With PET-MAD-S 1.6 (machine-learned potential), we obtain for Sn2Ge2SSe3 in R-3m (+2.4% biaxial strain in the (0001) plane) a mean atomic volume of 24.7 A^3/atom.
With MS2, we obtain for cubic HfO2 in Fm-3m a computed VBM–CBM gap of 4.00 eV. Measurements on HfO2 (P21/c) find a band gap of 5.9 eV.